crystal  symmetry  system  theory  remark  result  expt.
Ba3MgNb2O9  P-3m1  at 10 GPa  PET-OMat-S (machine-learned potential)  -  V/N 13 Å3/atom  Ba3MgNb2O9 (P-3m1) at ambient pressure: volume = 13.65 Å³/atom (diffraction)
FeIrNi2  Pmm2  -  CHGNet 0.3.0 (machine-learned potential)  -  V/N 12 Å3/atom  -
w-BN  P6$_3$mc, #186  -  PET-OMat-S+D3(BJ) (machine-learned potential)  -  lowest zone-center optical phonon frequency (negative if imaginary) 459.3 cm-1  -
ScY$_2$Al$_2$N$_5$  R3m, #160  -  SevenNet-l3i5 (machine-learned potential)  -  elastic stiffness c44 22.36 GPa; Poisson's ratio ν$_H$ in the Hill approximation 0.365; longitudinal sound velocity v$_l$ (polycrystalline) 7.034 km/s; S-wave velocity of the polycrystalline material 3.246 km/s; Debye characteristic temperature from elastic data 447.1 K  -
Zr$_2$Nb$_3$C$_2$N$_3$  R3m, #160  +2% (11$\bar{2}$0) biaxial strain, out-of-plane dimension fixed  DFT-r2SCAN  -  average nearest-neighbor distance 2.253 Å; shortest Nb–X distance (X in the first shell) 2.210 Å; d$_{max}$ from Nb to its first coordination shell 2.386 Å  -
Co$_2$WMoO$_8$  P2, #3  uniaxial [100] strain of -1.2%  PET-OMat-S (machine-learned potential)  -  V/N 11 Å3/atom  -
GaBN$_2$  P$\bar{4}$m2, #115  -  DFT-PBEsol  -  elastic stiffness c13 176.2 GPa; elastic stiffness c33 503.0 GPa; elastic stiffness c44 214.7 GPa; Poisson's ratio ν$_H$ in the Hill approximation 0.223; hardness (Vickers, empirical estimate) 27.09 GPa; longitudinal sound velocity v$_l$ (polycrystalline) 9.666 km/s  -
In$_6$Se$_5$S  -  sheet, uniaxially strained by +2% along a shortest lattice vector  r2SCAN+D3(BJ)  -  total energy per atom referenced to zero strain 2.275 meV/atom; uniaxial stress (tension positive) 1.039 N/m  -
Li$_2$O  Pn$\bar{3}$m, #224  -  DFT-r2SCAN  without LO-TO splitting  highest optical phonon frequency at Γ 751 cm-1  Li2O (antifluorite, Fm-3m): highest zone-centre phonon = 520 cm⁻¹ (powder, Raman spectroscopy)
SnGe$_2$SiO$_8$  Cmm2, #35  -  DFT-r2SCAN  -  V/N 10 Å3/atom  -
gamma-CuBr  F-43m  +1% biaxial strain in the (111) plane  GFN1-xTB (tight binding)  -  computed smallest valence-to-conduction band gap at the same k-point 2.167 eV  unstrained CuBr (zinc blende, F-43m): band gap = 3.05 eV (298 K)
Ti4HfCN4  R3m  -  PET-OMat-S (machine-learned potential)  without LO-TO splitting  highest optical phonon frequency at Γ 648 cm-1  -
K$_6$ZnS$_4$  P6$_3$mc, #186  uniaxial [11$\bar{2}$0] strain of +1.5%  DFT-PBEsol  -  V/N 28 Å3/atom  -
Cd4TeSeS2  #8  -  DFT-HSE06  -  computed E$_{gap}$ 1.3 eV  -
PbCd$_2$S$_3$  Cmmm, #65  -  DFT-PBEsol  -  V/N 24 Å3/atom  -
AuCdSb  F$\bar{4}$3m, #216  uniaxial [001] strain of +1.2%  DFT-PBE  -  electronic DOS in a window of about ±0.2 eV centered on the Fermi energy 0.305 states/eV per atom; ⟨v$_F$⟩ 8.844 10⁵ m/s; total energy per atom referenced to zero strain 0.294 meV/atom; axial stress under uniaxial loading (tensile positive) 0.372 GPa  -
In$_3$PAs$_2$  I$\bar{4}$m2, #119  +3% (001) biaxial strain, out-of-plane dimension fixed  SevenNet-l3i5 (machine-learned potential)  -  lowest zone-center optical phonon frequency (negative if imaginary) 59.10 cm-1  -
WGeSi  I4mm, #107  -  DFT-r2SCAN  -  ΔH$_f$ -0.1 eV/atom  -
W2MoSe6  -  sheet  DFT-PBE  -  ionization potential 5.1 eV  -
ordered LaCl$_{1.5}$I$_{1.5}$  Amm2, #38  uniaxial [100] strain of -0.75%  optB88-vdW  -  computed E$_{gap}$ 1.9 eV  -
zinc-blende GaSb  F-43m  -  DFT-r2SCAN  -  density ρ 5.517 g/cm³; average nearest-neighbor distance 2.655 Å; unit-cell parameter a 6.132 Å; mean distance d$_{avg}$ of the 4 nearest atoms from the Ga site 2.655 Å  density = 5.61 g/cm³ (300 K), a = 6.095 Å (sphalerite, 298 K)
MoFe$_2$Al  I4/mmm, #139  (001) biaxial strain, ε = -4.5%  SevenNet-l3i5 (machine-learned potential)  doubtful  total energy per atom referenced to zero strain 14.67 meV/atom; average in-plane stress (σ$_{xx}$ + σ$_{yy}$)/2 (tensile > 0) -2.203 GPa  -
CdHgSe2  P-4m2  +1% biaxial strain in the (001) plane  PBE+D3(BJ)  -  V/N 29 Å3/atom  -
PtPdSi$_2$  Pmc2$_1$, #26  -  DFT-PBEsol  -  electronic DOS in a window of about ±0.2 eV centered on the Fermi energy 0.239 states/eV per atom  -
WC-type MoP  -  (0001) biaxial strain, ε = -0.75%  DFT-PBE  -  unit-cell parameter a 3.218 Å; cell length c 3.208 Å; density ρ 7.327 g/cm³; average nearest-neighbor distance 2.454 Å; shortest Mo–X distance (X in the first shell) 2.454 Å; d$_{max}$ from Mo to its first coordination shell 2.454 Å  unstrained MoP (WC type, hexagonal, P-6m2): a = 3.23, c = 3.207 Å; unstrained MoP (hexagonal, P-6m2): density = 7.34 g/cm³ (298 K)
zinc-blende AlN  -  pressure: 3 GPa  DFT-PBE  without LO-TO splitting  highest optical phonon frequency at Γ 649 cm-1  AlN (F-43m): highest zone-centre phonon = 646 cm⁻¹ (film, infrared spectroscopic ellipsometry)
Pb6Sn2Se7Te  Pm  -  PET-OMAD-S (machine-learned potential)  without LO-TO splitting  highest optical phonon frequency at Γ 138 cm-1  -
BaSrTi$_2$O$_6$  Cm, #8  (001) biaxial strain, ε = +3%  DFT-HSE06  -  computed E$_{gap}$ 3.9 eV  Ba0.5Sr0.5TiO3 (alloy, Pm-3m): optical gap = 3.05 eV (film, spin-coated at 5500 rpm on Si(100), annealed 850 C, reflectance Tauc plot)
LuRe$_6$Sn$_6$  P6/mmm, #191  (0001) biaxial strain, ε = +1.2%  DFT-PBEsol  -  perpendicular strain ε$_⊥$ along the (0001) normal -0.903 %  -
IrPtO$_4$  Pmmm, #47  (001) biaxial strain, ε = -1%  MACE-MPA-0 (machine-learned potential)  -  total energy per atom referenced to zero strain 3.665 meV/atom; average in-plane stress (σ$_{xx}$ + σ$_{yy}$)/2 (tensile > 0) -5.370 GPa  -
HgGeBi$_2$  P3m1, #156  -  DFT-r2SCAN  -  computed E$_{gap}$ 0.0 eV  -
VNiSi  F-43m  -  SevenNet-0 (machine-learned potential)  -  B$_0$ 171 GPa  -